Simulation summary

dilithium acetylide (space group Immm) by r²SCAN -> calculated bandgap energy 3.75 eV
CoNbO4 (space group I41md) by r2SCAN+U -> V/N 10.3 Å³ per atom; vs measured: CoNbO4 (C2/m): volume 11.76 Å³/atom (diffraction)
BiGaO3 (space group Pc) by r²SCAN (remark: without LO-TO splitting) -> highest Γ-point phonon frequency 718 cm⁻¹
AlN (space group F-43m) by r²SCAN -> magnetic moment per atom 0.00 μ_B/atom
NaGaOSe (space group P-62m) by r²SCAN -> density 3.25 g/cm3, formation energy with respect to competing phases 12 meV per atom, cohesive energy per atom 3.86 eV atom⁻¹
MgPd2Be (space group P4/mmm) by r²SCAN -> line resistivity at 8 nm linewidth and 300 K (square cross-section, r2SCAN) 13.7 μΩ cm
Zn2TeI2 (space group I-4m2) by r2SCAN+rVV10 -> mh* along the heaviest direction 1.49 mₑ, separation ΔE between the top valence band and the next lower band at the hole band edge 0.00 eV, closest approach in energy of the next band to the lowest conduction band in the vicinity of the CBM 1.01 eV, closest approach in energy of the top valence band to the next lower band around the VBM 0.00 eV, mean in-plane effective mass of electrons me* 0.21 mₑ
Rb2HgO2 (space group I4/mmm) by HSE -> calculated direct band gap 3.64 eV, density 5.37 g/cm3, formation energy with respect to competing phases -230 meV per atom